DFT results

YSc3GaN5 (space group I4mm)
functional: PBEsol
formation energy: -1.55 eV/atom

Pb3MnV2O9 (space group Cmcm, orthorhombic)
functional: PBE+U
calculated gap between filled and empty bands at the mesh's k-points, which can be wider than the band gap (0 if under 0.1 eV): 1.80 eV

BaLa2HfO6 (space group P21/c, monoclinic)
functional: MACE-MPA-0 (machine-learned potential)
formation energy: -3.45 eV/atom

Si5C3Ge2 (space group Imm2), +3% uniaxial strain along [001]
functional: PBE
longest distance from C to its first shell of neighbours: 1.951 Å
mean transverse strain: -0.709 %

cubic PbZrO3
functional: CHGNet 0.3.0 (machine-learned potential)
lowest optical phonon at the zone centre (negative if imaginary): -127.5 cm⁻¹

In6N2As3Sb (space group P3m1, trigonal), under uniaxial strain of -3% in the [11-20] direction, other dimensions fixed
functional: LDA
calculated band gap: 0.00 eV

In6P5As (space group P3m1, trigonal)
functional: SevenNet-0 (machine-learned potential)
remark: without LO-TO splitting
highest zone-center phonon frequency: 316 cm-1

Ca3Fe2W2O12 (space group Pm, monoclinic)
functional: PBE+U
net magnetic moment: 0.00 μB/atom

ordered Ta0.5Nb0.5C (space group R-3m, rhombohedral), +0.75% isotropic strain within the (0001) plane
functional: LDA
volume: 10.8 Å³/atom

Ba3ReH7 (space group P63/mmc, hexagonal)
functional: PBEsol
mean electron effective mass: 2.08 m_e

CuMnO2 (space group C2/m)
functional: PBEsol
largest spin moment on one atom: 3.200 μB
experiment: ordered moment = 3.03 μB (for Mn, roughly, at 4 K, by neutron diffraction, on a powder)

Ge5As3 (space group P4/mmm, tetragonal), P4/mmm-type order, 42% pairs of dissimilar atoms
functional: WC
remark: doubtful
density of states within about 0.2 eV of the Fermi level: 0.540 states/eV per atom